Benchmark for double perovskite Sr2TbRuO6

Volume
- calculated, DFT-r2SCAN: 13.79 Å³/atom
- experiment: 13.80 Å³/atom (diffraction)